Calculations on VZrS₂Se₂ (#156) with GGA-PBE yield a density of states within about 0.2 eV of the Fermi level of 0.358 states/eV per atom, a spin polarisation near the Fermi level of 64.42 % and a largest spin moment on one atom of 1.469 μB. With PET-OMat-S (machine-learned potential), we obtain for Zr₂CrB₂ (#127) (+3% biaxial (001) strain at constant perpendicular cell length) (remark: not the ground state) an energy relative to the unstrained cell of 27.73 meV/atom and a mean in-plane stress, positive in tension of 10.45 GPa. Calculations on HfTi₇N₄ (#44) with PET-OMAD-S (machine-learned potential) yield a formation energy of -1.46 eV per atom. With GGA-PBEsol, we obtain for BST50 (#225) (ε = +1.5% along [111], all other strain components zero) a mean distance to the nearest neighbour of 2.140 Å, a shortest distance from Sr to its first shell of neighbours of 2.785 Å and a longest distance from Sr to its first shell of neighbours of 2.813 Å. With GGA-PBEsol, we obtain for Al₄AsPN₂ (#111) a formation energy of -0.68 eV per atom. With GW (G0W0 from PBE), we obtain for anatase-type tin dioxide (#141) (at 9 GPa) a calculated band gap of 3.78 eV. Experimentally, SnO2 (rutile, P42/mnm) at ambient pressure has a band gap of 3.7 eV. Calculations on Pb2SSe (C2/m) with HSE06@PBE (remark: doubtful: the step to a band edge, which was taken from another method's bands, may not hold here) yield a calculated band gap of 0.58 eV. Measurements on PbS0.5Se0.5 (alloy, Fm-3m) find a band gap of 0.33 eV (300 K). Calculations on RbW2O6 (Fd-3m) (-1.6% biaxial strain in the (001) plane) with PET-OMAD-S (machine-learned potential) yield an energy relative to the unstrained cell of 5.920 meV/atom and a mean in-plane stress, positive in tension of -3.962 GPa. With GGA-PBE, we obtain for NiSe (R-3m) a density of states within about 0.4 eV of the Fermi level of 0.747 states/eV per atom and a largest spin moment on one atom of 0.287 μB. Calculations on TaWS₄ (#187) with PBE+D3(BJ) yield a lattice constant a of 3.228 Å, a lattice constant c of 12.03 Å, a density of 7.543 g/cm³, a mean distance to the nearest neighbour of 2.436 Å, a shortest distance from S to its first shell of neighbours of 2.422 Å and a longest distance from S to its first shell of neighbours of 2.450 Å. With GGA-PBEsol, we obtain for Ca5Cl2Br8 (P4/n) (on the lattice of Sr5Cl2Br8) a shear modulus (Hill average) of 8.38 GPa, a Young's modulus (Hill average) of 21.49 GPa, an elastic constant C11 of 34.11 GPa, an elastic constant C12 of 8.15 GPa and an elastic constant C13 of 6.80 GPa. With GLLB-SC, we obtain for Ga₄Al₄P₇As (#156) (ε = +1% along [0001], all other strain components zero) a mean electron effective mass of 0.33 electron masses. Calculations on TaNbN2 (Cm) with GGA-PBE yield a volume of 10.8 Å³ per atom. Calculations on LaAs₃O₉ (#20) with GGA-PBEsol yield a hole mass (harmonic mean over directions) of 2.553 m_e. Calculations on LaAg2In (Fm-3m) with SCAN yield a calculated band gap of 0.00 eV. Calculations on Hf₄CN₃ (#221) (+1% biaxial (001) strain at constant perpendicular cell length) with PET-MAD-S 1.6 (machine-learned potential) yield an energy relative to the unstrained cell of 4.502 meV/atom and a mean in-plane stress, positive in tension of 5.832 GPa.